DFT results

Calculations on ordered Sc0.8In0.2N (Immm) with DFT (r2SCAN) yield a transverse speed of sound in a polycrystal of 5.306 km/s and an elastic Debye temperature of 769.0 K. With DFT (r2SCAN), we obtain for AgAlO2 (P63/mmc) (-0.75% biaxial strain in the (11-20) plane) a volume of 10.9 Å³/atom. Measurements on unstrained AgAlO2 (P63/mmc) find a volume of 11.09 Å³/atom (diffraction). With LAK, we obtain for HfTaAg (P4/nmm) an energy of formation of 0.04 eV/atom. Calculations on CaHfN2 (P4/nmm) with DFT (r2SCAN) (remark: doubtful: two programs disagree under PBEsol) yield a birefringence (extraordinary less ordinary index) of 0.022. Calculations on Ti2N2O (I4/mmm) with DFT (r2SCAN) yield a lowest optical phonon at the zone centre (negative if imaginary) of 207.5 cm⁻¹, a mean lattice thermal conductivity at 300 K of 25.41 W/(m K), a lattice thermal conductivity across the c axis at 300 K of 26.81 W/(m K), a lattice thermal conductivity along the c axis at 300 K of 22.60 W/(m K) and a mean lattice thermal conductivity at 300 K with a single isotope of each element of 25.59 W/(m K). With r²SCAN+D3(BJ), we obtain for Hf2ZrS4Se2 (P3m1) a volume of 23.4 Å³/atom. Calculations on SrBa2PbTeSe3 (Pm) with PET-OMAD-S (machine-learned potential) yield a bulk modulus of 39 GPa. With MS1, we obtain for CaPdO3 (P63mc) an energy of formation of -1.54 eV/atom. Calculations on K2PdSe2 (Immm) with DFT-PBEsol yield a lowest optical phonon at the zone centre (negative if imaginary) of 64.41 cm⁻¹. With r²SCAN+D3(BJ), we obtain for YAl2GaN4 (Pmm2) a calculated band gap of 2.28 eV. With DFT (LDA), we obtain for aluminium monotelluride (AlTe) (Fm-3m) (-0.75% uniaxial strain along [001]) a density of states within about 0.2 eV of the Fermi level of 0.429 states/eV per atom, a mean Fermi velocity of 10.08 10⁵ m/s, an energy relative to the unstrained cell of 0.481 meV/atom and a uniaxial stress, positive in tension of -0.878 GPa. Calculations on TiTaNi2Al4 (Pmm2) (-2% uniaxial strain along [001]) with optPBE-vdW yield a calculated band gap of 0.00 eV. With PBEsol+DMFT, we obtain for Pd4Ni (I4/mmm) (+2% uniaxial strain along [110]) a largest lasting moment of a d shell in the paramagnet of 0.671 μB, a largest instantaneous moment of a d shell of 1.073 μB and a mass enhancement of the quasiparticles of 1.609. Calculations on Na2YBiTe4 (P2/m) (+2% biaxial strain in the (100) plane) with DFT-PBEsol yield a volume of 32.1 Å³/atom. Calculations on barium sulphite (BaSO3) (P21/m) with DFT (r2SCAN) (remark: without LO-TO splitting) yield a top optical phonon of 947 cm-1. With DFT-PBEsol, we obtain for RuNi (P4/nmm) a calculated band gap of 0.00 eV. Calculations on Fr2AgInCl6 (Fm-3m) with PET-MAD-S 1.6 (machine-learned potential) yield a shear modulus (Hill average) of 16.22 GPa, a Young's modulus (Hill average) of 41.61 GPa, an elastic constant C11 of 57.22 GPa, an elastic constant C12 of 19.35 GPa, an elastic constant C44 of 14.62 GPa and a Poisson's ratio (Hill average) of 0.283. With evGW0@PBEsol, we obtain for MgZn4S3Se2 (R3m) a calculated smallest direct gap of 2.922 eV. Calculations on HfMgAl2 (P4/mmm) (on the lattice of HfZnAl2) with hybrid DFT (HSE06) yield a density of states within about 0.2 eV of the Fermi level of 0.216 states/eV per atom and a mean Fermi velocity of 9.136 10⁵ m/s. Calculations on TaRh2B4 (Immm) (-0.75% uniaxial strain along [001]) with r²SCAN+D3(BJ)+SOC yield a density of states within about 0.2 eV of the Fermi level of 0.207 states/eV per atom, an energy relative to the unstrained cell of 0.828 meV/atom and a uniaxial stress, positive in tension of -3.703 GPa. With PBEsol+D3(BJ), we obtain for CsInBr3 (Imm2) (-4.5% biaxial strain in the (001) plane) a calculated band gap of 2.53 eV. Calculations on ordered In0.5Ga0.5As0.25P0.5Sb0.25 (P2) (+1% biaxial strain in the (100) plane) with DFT-PBEsol yield an energy relative to the unstrained cell of 1.413 meV/atom and a mean in-plane stress, positive in tension of 0.885 GPa. Calculations on Ag2HgGeS2Se2 (Fmm2) with AM05 yield an energy of formation of -0.18 eV/atom. Calculations on CsZnP (P-6m2) with hybrid DFT (HSE06) yield a mean electron mass of 0.21 m_e.